We ran MACE-MPA-0 (machine-learned potential) on RuO2 (space group Fm-3m) and found that its formation energy is -0.85 eV/atom. As measured, RuO2 (P42/mnm) has a formation enthalpy of -305 kJ/mol. When AgAu2 (space group Cmcm) is calculated with PET-OMat-S (machine-learned potential), the formation energy is -0.06 eV/atom. We ran PBE+D3(BJ) on Cd4Mg2S3Se3 (space group P3m1) (remark: doubtful: it includes the strain energy of another functional's geometry) and found that its formation energy is -0.86 eV/atom. We ran DFT-PBEsol on ZrGeSi2O8 (space group Cmm2) and found that its formation energy is -2.60 eV/atom. When TiVHg (space group I4mm) is calculated with PET-OMat-S (machine-learned potential), the formation energy is 0.15 eV/atom. When ZnSiCl6 (space group P-3) is calculated with AM05 (remark: doubtful: it includes the strain energy of another functional's geometry), the formation energy is -1.02 eV/atom. When Cd2HgZnTe4 (space group P3m1) is calculated with r2SCAN+rVV10 (remark: doubtful: it includes the strain energy of another functional's geometry), the formation energy is -0.40 eV/atom. We ran DFT-r2SCAN on β-SnS (space group Cmcm) (remark: doubtful: it includes the strain energy of another functional's geometry) and found that its formation energy is -0.47 eV/atom. As measured, SnS (Pnma) has a formation enthalpy of -100 kJ/mol (298 K). When Li2NbOsN6 (space group R-3) is calculated with DFT-PBE (remark: doubtful: it includes the strain energy of another functional's geometry), the formation energy is 0.34 eV/atom. When orthorhombic perovskite BaTiO3 is calculated with DFT-PBE, the formation energy is -3.10 eV/atom. Experimentally, BaTiO3 (P4mm) has a formation enthalpy of -1659.8 kJ/mol (298 K). We ran DFT-PBEsol on AgCu5Sn2 (space group Pm) and found that its formation energy is 0.00 eV/atom. When Zr2V3Ni (space group R-3m) is calculated with WC, the formation energy is -0.14 eV/atom. When ZrTe2 (space group Cmce) is calculated with SevenNet-0 (machine-learned potential) (remark: doubtful: it includes the strain energy of another functional's geometry), the formation energy is -0.90 eV/atom. When ZrTe2 (P-3m1) is measured, the formation enthalpy is -294.1 kJ/mol (powder, 298.15 K, fluorine combustion calorimetry). When Cd2Hg2SeTe3 (space group Cm) is calculated with DFT-PBE, the formation energy is -0.33 eV/atom. We ran DFT-PBEsol on Ag5AuSn2 (space group Amm2) and found that its formation energy is -0.06 eV/atom. When SrCaTa2O6 (space group P4/mmm) is calculated with SevenNet-l3i5 (machine-learned potential), the formation energy is -2.81 eV/atom. When Hf2ZrWSi4 (space group Pmm2) is calculated with RPBE (remark: doubtful: it includes the strain energy of another functional's geometry), the formation energy is -0.28 eV/atom. We ran DFT-PBE on Hf2Zr5N7 (space group C2/m) (C2/m chemical order, 38% hetero-pairs) and found that its formation energy is -1.95 eV/atom. We ran DFT-PBE on ZrSiS4 (space group R-3m) (remark: doubtful: it includes the strain energy of another functional's geometry) and found that its formation energy is -0.55 eV/atom. We ran DFT-PBEsol on In2TeS (space group P21/m) and found that its formation energy is -0.33 eV/atom. We ran DFT-r2SCAN on γ-Li3VO4 and found that its formation energy is -2.60 eV/atom. When KRbAu2 (space group Fm-3m) is calculated with DFT-PBEsol, the formation energy is -0.02 eV/atom. We ran DFT-PBEsol on LaYTi2O6 (space group Pm) (remark: doubtful: it includes the strain energy of another functional's geometry) and found that its formation energy is -3.28 eV/atom. When Ge3Si2C (space group P3m1) is calculated with DFT-PBEsol, the formation energy is 0.35 eV/atom.